Simulation summary

CdZnIn4O8 (R3m), +1.6% biaxial strain in the (0001) plane; HSE06; calculated minimum direct band gap 2.028 eV; strain energy 5.579 meV atom⁻¹; average in-plane stress (tensile positive) 4.169 GPa
Mo$_{2}$Ni (I4/mcm); HSE06; DOS within ~0.2 eV of E$_{F}$ 0.664 states/eV per atom; shear modulus (VRH average) 108.5 GPa; Young's modulus (Voigt–Reuss–Hill average) 285.8 GPa; C11 403.6 GPa; C12 225.6 GPa; C13 158.5 GPa
LiAg$_{2}$BiCl$_{6}$ (R3); HLE16 (remark: doubtful); electron band mass 2.43 m₀
copper (Cu), [110] axis strained uniaxially by +2%; optB86b-vdW; mean atomic volume 11.8 Å3/atom [experiment: unstrained Cu (Fm-3m): volume 11.79 Å³/atom (293 K, diffraction)]
MgAg$_{2}$SnTe$_{4}$ (I-4); WC; calculated band gap E$_{g}$ 0.21 eV
ScWO4 (Cmmm); PET-OMat-S (machine-learned potential) (remark: doubtful: it relaxed to a cell whose proportions differ from the given one's by over 8%); mean atomic volume 12.2 Å3/atom
NaLaSrSSe2 (Cmcm, No. 63); r²SCAN; mean atomic volume 27.6 Å3/atom
Ba$_{2}$CdSe$_{2}$F$_{2}$ (P-4m2); PET-MAD-S 1.6 (machine-learned potential) (remark: without LO-TO splitting); highest phonon wavenumber at q = 0 (without LO–TO splitting) 285 cm^-1
digallium pentatelluride (Ga$_{2}$Te$_{5}$) (I4/m), [100] axis strained uniaxially by +1.5%; PBEsol (remark: without LO-TO splitting); highest phonon wavenumber at q = 0 (without LO–TO splitting) 231 cm^-1
Ba$_{2}$BiI (R-3m); SG4; m$_{h}$* (harmonic average over directions) 0.443 m₀; shear modulus (VRH average) 11.63 GPa; Young's modulus (Voigt–Reuss–Hill average) 29.35 GPa; C11 39.95 GPa; C12 13.17 GPa
LaNiCu$_{2}$ (R-3m); SevenNet-0 (machine-learned potential); bulk modulus 87 GPa
MgCdGe$_{2}$P$_{4}$ (I-4); BEEF-vdW; m$_{h}$* (harmonic average over directions) 0.251 m₀
BiSbGeO5 (Cm); r²SCAN; calculated minimum direct band gap 2.909 eV
TiVAl$_{2}$ (I4/mmm); PET-MAD-S 1.6 (machine-learned potential); enthalpy of formation -0.36 eV atom⁻¹
InB3As4 (P-4m2); r²SCAN; enthalpy of formation 0.05 eV atom⁻¹
HfZr$_{2}$C$_{3}$ (P3m1), +1.6% (0001) biaxial strain; HSE06; perpendicular strain ε$_{⊥}$ along the (0001) normal -1.553 %